Computed values

* In2Ga2SeTe3 (Fmm2, #42): RPBE calculated band gap 0.4 eV
* 2H-indium(III) arsenide: PBEsol (remark: without LO-TO splitting) highest Γ-point phonon frequency 211 cm^-1 [experimental value: InAs (P63mc): highest zone-centre phonon 217.2 cm⁻¹ (nanostructure, 78 K, Raman scattering)]
* cubic strontium titanium oxide, uniaxial strain ∥ [110]: +2%, transverse dimensions constant: PBEsol reciprocal of the direction-averaged inverse hole effective mass 1.168 m₀, strain energy per atom 4.856 meV atom⁻¹, tension-positive uniaxial stress 6.435 GPa
* Mo3Ru3Al5 (Cm, #8), (001) in-plane biaxial strain of +2.4%: LDA D(E) averaged from about 0.4 eV below to about 0.4 eV above E_F 0.744 states/eV per atom, strain energy per atom 10.93 meV atom⁻¹, mean in-plane normal stress in the tension-positive convention 4.547 GPa
* copper(II) ferrite (CuFe2O4) (Fd-3m, #227): PBEsol D(E) averaged from about 0.4 eV below to about 0.4 eV above E_F 0.802 states/eV per atom, degree of spin polarisation around E_F -86.74 %
* Ga2BAs3 (P3m1, #156), (0001) in-plane biaxial strain of +2%: PBE V/N 21 Å³/atom
* lanthanum zirconium oxide (La2Zr2O7) (Fd-3m, #227): PBE V/N 15 Å³/atom [experimental value: volume 14.35 Å³/atom (diffraction)]
* TiWS3Se (P3m1, #156): PBE+D3(BJ) lattice parameter a 3.255 Å, length of lattice vector c 12.02 Å, density ρ 6.127 g/cc, average distance from each atom to its closest neighbor 2.435 Å, d_min(Ti–first shell) 2.411 Å, maximum first-shell Ti–neighbour separation r_max 2.417 Å
* YPt4B (P6/mmm, #191): LAK D(E) averaged from about 0.4 eV below to about 0.4 eV above E_F 0.332 states/eV per atom
* ZrTa4C5 (R-3m, #166): PET-OMAD-S (machine-learned potential) (remark: without LO-TO splitting) highest Γ-point phonon frequency 691 cm^-1
* Cs2RbYF6 (Fm-3m, #225): r2SCAN calculated direct band gap 7.236 eV
* TlCuO (Pmmm, #47): MACE-MPA-0 (machine-learned potential) formation energy -0.5 eV atom⁻¹
* rock-salt lead(II) selenide (Fm-3m, #225): PBEsol bulk modulus 54 GPa [experimental value: bulk modulus 54.1 GPa (298 K)]
* NdFe2BAs (Cmcm, #63): PBE formation energy -0.4 eV atom⁻¹
* Al4P2AsSb (Cm, #8): PET-OMAD-S (machine-learned potential) (remark: without LO-TO splitting) highest Γ-point phonon frequency 423 cm^-1
* lutetium trifluoride (LuF3) (P-3m1, #164), 12 GPa: r2SCAN+D4 V/N 12 Å³/atom
* Cu2InGaO4 (P-3m1, #164): MACE-MPA-0 (machine-learned potential) formation energy -1.3 eV atom⁻¹
* TaNbCo4 (F-43m): PET-OMat-S (machine-learned potential) frequency of the lowest Γ-point optical mode (negative values denote imaginary frequencies) 24.81 cm^-1
* Ge3SiC (R3m, #160), [0001] axis strained uniaxially by -3%: PET-OMat-S (machine-learned potential) V/N 18 Å³/atom
* TiGeO4 (F-43m): WC calculated band gap 4.4 eV
* TiNb2MoN4 (P3m1), +1% biaxial strain in the (11-20) plane: PET-MAD-S 1.6 (machine-learned potential) V/N 11 Å³/atom
* Al4B3P7 (Cm), +1% biaxial strain in the (001) plane: PBE calculated band gap 1.0 eV
* InAl5As6 (Pmm2, #25): vdW-DF-C09 calculated direct band gap 1.323 eV
* MoVS4 (P-6m2, #187): LDA D(E) averaged from about 0.2 eV below to about 0.2 eV above E_F 0.520 states/eV per atom, largest atomic spin magnetic moment 0.010 μ_B